DFT results

We ran PET-MAD-S 1.6 (machine-learned potential) on AlGaAs2 (Cc) and found that its average volume per atom is 22.9 A^3/atom. When trigonal CoNiRuSi6 (P3m1) (+2.25% shear strain between [11-20] and [0001]) is calculated with PBEsol, the ⟨d_NN⟩ is 2.317 Å, the shortest Si–neighbor distance in the first coordination shell is 2.265 Å and the longest Si bond length in the first coordination shell is 2.920 Å. When NbMoN2 (P-3m1) (at 15 GPa) is calculated with PBEsol, the average volume per atom is 9.8 A^3/atom. Experimentally, BiTe (P-3m1) has a formation enthalpy of -34 kJ/mol (298 K, EMF of concentration cells). When rhombohedral bismuth monotelluride (BiTe) (R-3m) is calculated with PET-MAD-S 1.6 (machine-learned potential) (remark: doubtful: it includes the strain energy of another functional's geometry), the ΔH_f is -0.06 eV/atom. When beta-Si3N4 (P63/m) (started as P63) is calculated with non-SCC DFTB (tight binding), the structural energy difference relative to the P31c form is -2.90 meV/atom. When tetragonal Ag2BaSe2 (I4/mmm) is calculated with LDA, the compression modulus is 66 GPa. We ran LDA on orthorhombic SSe2Te2Zn5 (Imm2) and found that its computed minimum direct energy gap is 0.983 eV. When tetragonal O5SbTa (I4mm) is calculated with r2SCAN (remark: doubtful), the hole effective mass (harmonic mean over directions) is 1.448 m0. We ran r2SCAN on GeSi5N8 (Pm) and found that its ⟨ε_∞⟩ is 4.163 and its polarization-averaged long-wavelength refractive index is 2.040. When SiO2 (phase not stated) is measured, the formation enthalpy is -911 kJ/mol (298 K, crystalline). We ran r2SCAN+rVV10 on cubic silica (SiO2) (P2_13) and found that its ΔH_f is -3.04 eV/atom. When Sr2SnNbO6 (P4/mmm) (at 9 GPa) is calculated with r2SCAN (remark: doubtful), the unit-cell edge length c is 8.028 Å. Measurements on unstrained Ge (4-layer polytype, P63/mmc) find a highest zone-centre phonon of 299 cm⁻¹ (powder, Raman). We ran Tersoff (force field) on hexagonal-diamond germanium (P6_3/mmc) (+3.6% biaxial strain in the (0001) plane) (remark: without LO-TO splitting) and found that its highest optical phonon frequency at Γ is 317 cm⁻¹. We ran HSE06@PBE on cubic AlAs4In3 (P-43m) and found that its computed minimum direct energy gap is 0.831 eV. We ran PBEsol on monoclinic AlAs2In3P2 (Cm) (+4.5% biaxial strain in the (100) plane, other dimensions held) and found that its E_strained − E_unstrained is 44.24 meV/atom and its mean biaxial stress (tension positive) is 5.816 GPa. When trigonal AlN3ScY (P3m1) is calculated with r2SCAN, the average volume per atom is 11.4 A^3/atom. We ran PBEsol on rhombohedral AlBiO6Sc2 (R3) (on the lattice of Sc2BiFeO6) and found that its ⟨d_NN⟩ is 2.040 Å and its ⟨d_NN⟩ (Al site, 6-fold coordination) is 1.977 Å.